Computed values

PbFCl-type SrFBr; DFT-PBEsol; C33 51.55 GPa; C44 28.03 GPa; νH 0.280; longitudinal acoustic velocity (polycrystalline average) 3.991 km/s; aggregate shear-wave velocity VS 2.204 km/s; θD from the mean sound velocity 263.9 K [observed: C33 53.3 GPa]
2H-silicon carbide, (0001) plane strained biaxially by -1.5%; DFT-PBEsol; C33 579.4 GPa; C44 150.1 GPa; energy relative to the unstrained structure 9.233 meV/atom; mean in-plane stress (negative in compression) -9.599 GPa; νH 0.193; longitudinal acoustic velocity (polycrystalline average) 12.28 km/s [observed: unstrained SiC (phase not stated): Poisson's ratio 0.19 (bulk value), longitudinal speed of sound 11.82 km/s (ceramic, 293 K, sintered)]